| Formula | Space group | lab value | Functional | Remark | Result |
|---|---|---|---|---|---|
| rock-salt lithium chloride | Fm$\bar{3}$m, No. 225 | a = 5.14 Å (NaCl structure, 298 K) | r²SCAN | - | a 5.117 Å |
| beryllonite (NaBePO4) | P21/c | - | GGA-PBE | - | E$_{form}$ -2.4 eV/atom |
| monoclinic ZrS$_3$ (zirconium trisulfide) | P2$_1$/m, No. 11 | - | BLYP | it relaxed far from the starting structure | mean atomic volume 35 Å3/atom |
| orthorhombic ZrI$_3$ (zirconium triiodide) | Pmmn, No. 59 | ZrI3 (P63/mcm): volume 37.78 Å³/atom (diffraction) | r2SCAN+D4 | - | mean atomic volume 40 Å3/atom |
| zinc-blende InP | F-43m | zone-centre TO phonon 303 cm⁻¹ (table mostly at 300 K) | r2SCAN+D3 | - | TO phonon frequency at Γ 301 cm-1 |
| tetragonal Cu$_3$SbSe$_4$ | I$\bar{4}$2m, No. 121 | - | RPBE | - | bulk modulus B$_0$ 50 GPa |
| chalcopyrite CuGaSe2 | I-42d | - | revPBE+D3 | - | c$_{33}$ 93.2 GPa; c$_{44}$ 40.1 GPa; c$_{66}$ 41.0 GPa |
| FeAl2O4 | Fd-3m | shear modulus 84.5 GPa (hercynite, spinel, single crystal, 298 K), Poisson's ratio 0.324 (spinel, 298 K, Hill average from single-crystal constants, ultrasonic pulse), C11 266 GPa (single crystal, MHz ultrasonics), C12 182.5 GPa (single crystal, MHz ultrasonics) | PBE0 | - | isotropic modulus of rigidity 86.6 GPa; aggregate Young's modulus 228 GPa; isotropic Poisson's ratio 0.317; c$_{11}$ 274 GPa; c$_{12}$ 174 GPa; c$_{13}$ 174 GPa |